Calculated properties

Q: What does LDA give for NiPt [#187]?
A: The E<sub>form</sub> is 0.01 eV per atom.
As measured, NiPt (P4/mmm) has a formation enthalpy of -19 kJ/mol (298 K, calorimetry).

Task: estimate the PBEsol result for Ba<sub>2</sub>SnTiO<sub>6</sub> [#38].
Answer: cell parameter a 8.048 angstrom, cell parameter along the b axis 5.781 angstrom, cell length c 5.806 angstrom, mass density 6.606 g/cm3, mean nearest-neighbor separation 2.121 angstrom and shortest Ti–neighbor distance in the first coordination shell 1.853 angstrom

Q: What does r2SCAN give for Ga<sub>4</sub>InN<sub>5</sub> [#166] (on the lattice of Sc4InN5)?
A: The mean nearest-neighbor separation is 2.255 angstrom and the average nearest-neighbor distance at the 6-coordinate Ga site is 2.246 angstrom.

Task: estimate the r2SCAN result for TaW<sub>2</sub>Mo<sub>2</sub> [#12] (+0.8% biaxial strain in the (001) plane).
Answer: longest center-to-vertex distance in the Mo coordination polyhedron 2.827 angstrom and out-of-plane strain ε<sub>⊥</sub> for the (001) orientation -0.768 %